Simulation summary

| Crystal | Symmetry | System | experimental value | Theory | Remark | Result |
|---|---|---|---|---|---|---|
| PdAuIn2 | P-3m1 | - | - | WC | - | density of states within about 0.2 eV of the Fermi energy 0.423 states/eV per atom; mean magnitude of the group velocity on the Fermi surface 9.174 10⁵ m/s |
| TiW2RuN2 | Imm2 | - | - | r²SCAN | - | formation energy per atom -0.47 eV/atom |
| Pd₂Cd₅Au | Cmmm, No. 65 | - | - | r²SCAN | - | average distance from Cd to its 12 nearest neighbors 2.956 Å |
| TiAsH | F4̄3m, No. 216 | - | - | HSE12 | doubtful | calculated energy band gap 0.23 eV |
| NiAs-type NbS | P63/mmc | -1% uniaxial strain along [1-100] | unstrained NbS (P63/mmc): volume 15.42 Å³/atom (diffraction) | GGA-PBEsol | - | volume 15.1 Å³ per atom |
| MgCuP | P63mc | - | - | DFT-LDA | - | bulk modulus K 103 GPa |
| SrCuAgPbSSe₃ | P1, No. 1 | - | - | r²SCAN | - | volume 25.8 Å³ per atom |
| Cd₂SeS | P3m1, No. 156 | 2 + 2 superlattice | - | PET-MAD-S 1.6+D3(BJ) (machine-learned potential) | - | lattice thermal conductivity at 300 K, averaged over x, y and z 5.060 W/mK; in-plane (⊥ c) lattice thermal conductivity at 300 K 5.438 W/mK; c-axis lattice thermal conductivity at 300 K 4.305 W/mK; lattice thermal conductivity (κxx + κyy + κzz)/3 at 300 K with one isotope per element 5.191 W/mK |